Calculated properties

With r2SCAN meta-GGA, we obtain for Pd₆GeSb₂ (space group P6̄2m) a ΔHf of -0.46 eV atom⁻¹.
Calculations on Ni6Cu2N (space group Fm-3m) with r2SCAN meta-GGA yield a ΔHf of 0.01 eV atom⁻¹.
Calculations on Y₄C₂PH (space group Cmcm) with r2SCAN meta-GGA yield a ΔHf of -0.90 eV atom⁻¹.
Calculations on C₂H₈N₆O₂ (space group Pna2₁) with r2SCAN+rVV10 yield a ΔHf of -0.31 eV atom⁻¹.
With r2SCAN+U+rVV10, we obtain for FeCl3F4 (space group P-1) a ΔHf of -1.37 eV atom⁻¹.
With r2SCAN meta-GGA, we obtain for Mg₆Pt₅Au (space group Cmmm) a ΔHf of -0.85 eV atom⁻¹.
Calculations on La₂ZrPd₃Ge₄ (space group P4̄m2) with r2SCAN meta-GGA yield a ΔHf of -0.88 eV atom⁻¹.
With r2SCAN meta-GGA, we obtain for Ba₂AgO₂Cl₂ (space group I4/mmm) a ΔHf of -2.24 eV atom⁻¹.
With r2SCAN meta-GGA, we obtain for LaHf₂Co₉ (space group R3̄m) a ΔHf of -0.10 eV atom⁻¹.
Calculations on K₃MoF₈ (space group C2/c) with r2SCAN+U yield a ΔHf of -2.96 eV atom⁻¹.
With r2SCAN meta-GGA, we obtain for K2Pd(SO4)2 (space group P-1) a ΔHf of -1.63 eV atom⁻¹.
With r2SCAN meta-GGA, we obtain for Ba₃Y₂MoO₉ (space group P3̄m1) a ΔHf of -3.18 eV atom⁻¹.
Calculations on Ta2WMo8 (space group C2/m) with r2SCAN meta-GGA yield a ΔHf of -0.08 eV atom⁻¹.
Calculations on YPdSn₃ (space group Cmmm) with r2SCAN meta-GGA yield a ΔHf of -0.54 eV atom⁻¹.
Calculations on orthorhombic β-NaVO(PO₄) with r2SCAN+U yield a ΔHf of -2.52 eV atom⁻¹.
Calculations on KAg₂YCl₆ (space group R3) with r2SCAN+rVV10 yield a ΔHf of -1.79 eV atom⁻¹.
With r2SCAN meta-GGA, we obtain for Y₂PdSi₃ (space group Imm2) a ΔHf of -0.91 eV atom⁻¹.
With r2SCAN+rVV10, we obtain for C₇H₈CuIN₂O (space group P1̄) a ΔHf of -0.09 eV atom⁻¹.
Calculations on Sr₂AcCoO₅ (space group I4/mcm) with r2SCAN+U yield a ΔHf of -2.74 eV atom⁻¹.
With r2SCAN meta-GGA, we obtain for rocksalt PrN (space group Fm3̄m) a ΔHf of -1.50 eV atom⁻¹. When it is measured, the formation enthalpy is -321.3 kJ/mol (powder, 298 K, oxide melt solution calorimetry).
With r2SCAN meta-GGA, we obtain for Zr₆AlSn (space group P4/mmm) a ΔHf of -0.35 eV atom⁻¹.
Calculations on AuGeTe (space group P1) with r2SCAN+rVV10 yield a ΔHf of 0.06 eV atom⁻¹.
Calculations on Ca₂MgIr₃Si₄ (space group P4̄m2) with r2SCAN meta-GGA yield a ΔHf of -0.75 eV atom⁻¹.
With r2SCAN meta-GGA, we obtain for Na2Cr2SbS6 (space group C2/m) a ΔHf of -0.99 eV atom⁻¹.